According to r2SCAN meta-GGA, CsVWO$_{6}$ (No. 8) has a volume of 16.0 Å³/atom. At the r2SCAN+rVV10 level, Li2PtTe (Cmcm) shows a volume of 18.9 Å³/atom. According to r2SCAN meta-GGA, HgWO4 (P2/c) has a volume of 13.1 Å³/atom. In the lab, HgWO4 (C2/c) shows a volume of 13.47 Å³/atom (295 K, diffraction). At the r2SCAN+rVV10 level, RbCaH$_{2}$F (No. 123) shows a volume of 17.7 Å³/atom. At the DFT (PBEsol) level, CaCu5-type lanthanum pentanickel shows a volume of 13.7 Å³/atom. Measurements on it find a volume of 14.42 Å³/atom (diffraction). According to r2SCAN+rVV10, B2SO6 (C2) has a volume of 9.0 Å³/atom. According to DFT (PBEsol), Na6As (R-3m) has a volume of 27.5 Å³/atom. At the HSE06 hybrid DFT level, lithium metaantimonate (No. 161) shows a volume of 10.2 Å³/atom. Experimentally, LiSbO3 (Pnna) has a volume of 10.78 Å³/atom (diffraction). According to r2SCAN+rVV10, Hg$_{5}$SbTe$_{4}$ (No. 160) (no spin) has a volume of 34.4 Å³/atom. At the r2SCAN+rVV10 level, Cs$_{3}$LiAg$_{2}$Te$_{3}$ (No. 63) shows a volume of 36.7 Å³/atom. According to r2SCAN+rVV10, Mg$_{5}$Al$_{4}$Pb$_{3}$C$_{4}$ (No. 166) (no spin) has a volume of 16.4 Å³/atom. At the vdW-DF3-opt2 level, AgCd$_{2}$NbF$_{6}$ (No. 148) (no spin) shows a volume of 15.6 Å³/atom. According to r2SCAN meta-GGA, Zn2GaTaN4 (I-4) has a volume of 12.2 Å³/atom. At the r2SCAN+rVV10 level, Rb2AuAs (Cmcm) shows a volume of 31.8 Å³/atom. According to r2SCAN meta-GGA, LaCoGe$_{2}$ (No. 63) has a volume of 19.5 Å³/atom. At the r2SCAN meta-GGA level, K$_{2}$BeSnSb$_{2}$ (No. 187) shows a volume of 32.0 Å³/atom. According to r2SCAN meta-GGA, YbMg$_{4}$Cu (No. 189) has a volume of 22.1 Å³/atom. According to vdW-DF-cx, Tm2PtO2Se2Cl2 (P-3m1) has a volume of 20.0 Å³/atom. At the r2SCAN+rVV10 level, PrScCl6 (P-6) shows a volume of 23.9 Å³/atom. According to HSE06 hybrid DFT, CaHg$_{2}$B$_{6}$O$_{12}$ (No. 5) has a volume of 12.4 Å³/atom. At the r2SCAN meta-GGA level, Tm2Ir3Al (P63/mmc) shows a volume of 17.3 Å³/atom. According to r2SCAN+rVV10, Zr2P3Se (P4mm) has a volume of 17.5 Å³/atom. At the r2SCAN meta-GGA level, U$_{2}$Ru$_{3}$Ga (No. 166) shows a volume of 17.1 Å³/atom. According to r2SCAN+rVV10, NaBaLaH$_{6}$ (No. 143) has a volume of 14.9 Å³/atom. At the rev-vdW-DF2 level, KMgRhF$_{6}$ (No. 33) shows a volume of 13.8 Å³/atom. According to r2SCAN+rVV10, SrThN$_{2}$ (No. 194) has a volume of 18.1 Å³/atom. At the r2SCAN meta-GGA level, TlPb$_{3}$SeS$_{3}$ (No. 221) shows a volume of 26.9 Å³/atom. According to r2SCAN+rVV10, NaGa$_{5}$Ge (No. 129) has a volume of 19.1 Å³/atom. At the r2SCAN meta-GGA level, Zr$_{2}$SbN (No. 194) shows a volume of 17.5 Å³/atom. According to r2SCAN meta-GGA, Na3YHg4 (Im-3m) has a volume of 24.8 Å³/atom. According to r2SCAN+rVV10, spinel cadmium aluminum selenide has a volume of 22.6 Å³/atom. As measured, CdAl2Se4 (I-4) has a volume of 25.20 Å³/atom (diffraction). At the r2SCAN meta-GGA level, HfNb$_{4}$C$_{3}$N$_{2}$ (No. 166) shows a volume of 11.3 Å³/atom.